crystal, space group, observed, method, remark, volume [Å³/atom]
Ti6CoNi2Pd3, Cmmm, -, SevenNet-l3i5 (machine-learned potential), doubtful: it relaxed to a cell whose proportions differ from the given one's by over 8%, 14.8
orthorhombic Zn₃CdSSe₂Te, "Ima2, #46", -, r²SCAN, -, 24.8
PtRhNiAl3, I4/mmm, -, SevenNet-0 (machine-learned potential), -, 13.5
rhombohedral Mg₃Zn₃Se₅O, "R32, #155", -, GGA-PBEsol, -, 21.4
monoclinic Au₉Sn, "C2/m, #12", -, r²SCAN, -, 18.1
cubic VMnFeGa, "F4̄3m, #216", -, r²SCAN, doubtful, 13.3
orthorhombic Cu₂ZnGeSe₃Te, "Amm2, #38", -, GGA-PBEsol, -, 22.8
monoclinic Ba₂InPbP, "P2₁/m, #11", -, PET-MAD-S 1.6 (machine-learned potential), -, 37.8
monoclinic RbBe₄As₂P, "C2/m, #12", -, PET-MAD-S 1.6 (machine-learned potential), -, 17.1
triclinic Y₄Pt₄GaSn₅, "P1, #1", -, r²SCAN, -, 21.8
Zn2HfSiO6, R3, -, MACE-MPA-0 (machine-learned potential), -, 10.3
hexagonal CoNi₂InSb, "P6̄m2, #187", -, r²SCAN, -, 15.3
V, Im-3m, volume = 13.73 Å³/atom (diffraction), GGA-PBEsol, -, 12.9
HfNbS2Te2, P2/m, -, r2SCAN+D3(BJ), -, 24.6
monoclinic KNO₂, "P2₁/c, #14", KNO2 (Cm): volume = 18.41 Å³/atom (diffraction), HSE, -, 18.7
MgHgSe2, Pmn21, -, PET-OMAD-S (machine-learned potential), -, 27.4